First-principles data

Q: What does HSE06@PBE give for GeHfO₃ (Pm3̄m)?
A: The theoretical band gap is 2.77 eV.

Q: What does revPBE+D3 give for SnGeO4 (I41md) (+3% biaxial strain in the (001) plane, other dimensions held) (remark: doubtful: the gap is so narrow that the bands may be crossed or inverted)?
A: The theoretical band gap is 0.03 eV.

Task: estimate the r2SCAN result for Sn₂CSi₅ (Cmm2) (-1.5% uniaxial strain parallel to [010]).
Answer: longest distance from Sn to its first shell of neighbours 2.543 Å and mean transverse strain 0.357 %

Task: estimate the PBE+D3(BJ) result for AlVS4 (P-6m2).
Answer: theoretical band gap 0.00 eV

Q: What does MACE-MPA-0 (machine-learned potential) give for CoCu (R3̄m) (+0.75% uniaxial strain parallel to [112̄0])?
A: The energy relative to the unstrained cell is 0.440 meV/atom and the uniaxial stress, positive in tension is 1.615 GPa.

Q: What does HSE06@PBE give for Sb₂AsPO₁₀ (C2) (uniaxial strain ∥ [001]: +1.5%, transverse dimensions constant)?
A: The theoretical band gap is 3.65 eV.

Task: estimate the LDA result for a 2D slab of TaWSe₄.
Answer: density of states within about 0.2 eV of the Fermi level 0.570 states/eV per atom

Q: What does PBEsol give for La2RuAlO6 (P4/mmm) (at 12 GPa)?
A: The density of states within about 0.2 eV of the Fermi level is 0.335 states/eV per atom.

Task: estimate the HSE06@PBE result for YAlSe₃ (R3̄c).
Answer: theoretical band gap 1.55 eV

Task: estimate the PET-MAD-S 1.6 (machine-learned potential) result for ThPb (I4₁/amd).
Answer: volume 30.4 Å³ per atom
Measurements on ThPb (I41/amd) find a volume of 29.15 Å³/atom (diffraction).

Q: What does PBE give for KAlMo2O8 (P-3m1) (-1.2% biaxial strain in the (0001) plane)?
A: The lattice constant a is 5.541 Å, the lattice constant c is 7.412 Å, the density is 3.252 g/cm³, the mean distance to the nearest neighbour is 1.876 Å, the shortest distance from K to its first shell of neighbours is 2.977 Å and the longest distance from K to its first shell of neighbours is 3.770 Å.
As measured, unstrained KAlMo2O8 (P-3m1) has a = 5.545, c = 7.07 Å (X-ray diffraction) and a density of 3.42 g/cm³ (directly measured density).

Q: What does PBE give for Ta₂TiVB₄ (P2/m) (constrained to the Ta₂TiVC₄ lattice)?
A: The density of states within about 0.2 eV of the Fermi level is 0.244 states/eV per atom.

Q: What does PBEsol+D3(BJ) give for a sheet of BSb?
A: The ionization energy is 4.56 eV.

Q: What does PBEsol give for Zr₄CrC₂N₃ (I4/mmm)?
A: The formation energy is -1.26 eV per atom.

Task: estimate the PBEsol result for Hf₃Nb₅N₈ (Fmm2).
Answer: volume 10.7 Å³ per atom

Task: estimate the PBE result for Cs4SnPI3 (P-6m2) (+1% uniaxial strain along [0001]).
Answer: mean transverse strain -0.232 %

Task: estimate the optB86b-vdW result for ZrRu₃C (Pm3̄m).
Answer: volume 13.5 Å³ per atom

Q: What does PBEsol give for ordered NiGe₀.₅Si₀.₅ (P2₁) (+1% equibiaxial strain in (001))?
A: The lattice constant a is 4.627 Å, the lattice constant b is 4.572 Å, the lattice constant c is 4.537 Å, the density is 7.549 g/cm³, the mean distance to the nearest neighbour is 2.371 Å and the shortest distance from Si to its first shell of neighbours is 2.341 Å.

Q: What does MACE-MPA-0 (machine-learned potential) give for Ga₃Al₃P₅As (P3m1)?
A: The bulk modulus is 86 GPa.

Task: estimate the PBEsol result for InGa2PBi2 (I-4m2).
Answer: formation energy 0.03 eV per atom

Task: estimate the PBEsol result for Au₂CuIn (P3m1).
Answer: density 13.98 g/cm³, mean distance to the nearest neighbour 2.714 Å, lattice constant a 3.006 Å, lattice constant c 8.684 Å and mean distance from the Cu site to its 12 nearest neighbours 2.836 Å

Task: estimate the r2SCAN result for monostrontium ruthenate (Cmcm).
Answer: formation energy -1.96 eV per atom

Task: estimate the LDA result for molybdenum monoarsenide (P6₃/mmc).
Answer: density of states within about 0.2 eV of the Fermi level 0.502 states/eV per atom and mean Fermi velocity 5.317 10⁵ m/s

Q: What does PBE give for beta-disodium disulfide?
A: The electron effective mass is 0.48 electron masses.

Task: estimate the LAK result for FeBi (Cmcm) (remark: not the ground state).
Answer: density of states within about 0.4 eV of the Fermi level 0.655 states/eV per atom and largest spin moment on one atom 2.800 μB

Task: estimate the PBEsol result for SrCa₂F₆ (P3̄m1) (-3.6% equibiaxial strain in (0001)).
Answer: volume 13.6 Å³ per atom

Q: What does SevenNet-l3i5 (machine-learned potential) give for RhCoPt₂ (C2/m) (-1% uniaxial strain parallel to [001])?
A: The volume is 14.4 Å³ per atom.

Q: What does PBEsol give for ordered MgHf₀.₅Ti₀.₅O₃ (I4mm) (remark: doubtful)?
A: The hole mass (harmonic mean over directions) is 2.321 m_e.

Q: What does MACE-MPA-0+D3(BJ) (machine-learned potential) give for AgLi₃H₈N₄ (I4̄) (-3% equibiaxial strain in (001))?
A: The energy relative to the unstrained cell is 2.768 meV/atom and the mean in-plane stress, positive in tension is -1.756 GPa.

Q: What does r2SCAN give for CuInSn2O6 (Amm2)?
A: The volume is 13.4 Å³ per atom.

Q: What does GLLB-SC give for GaScAl2O6 (R3) (-1.5% biaxial strain in the (0001) plane)?
A: The electron effective mass is 0.49 electron masses.

Task: estimate the PBEsol result for PbGeSSe (Pmn2₁) (sheared by +3% between the [001] and [100] axes).
Answer: mean distance to the nearest neighbour 2.675 Å, shortest distance from Pb to its first shell of neighbours 2.818 Å and longest distance from Pb to its first shell of neighbours 3.149 Å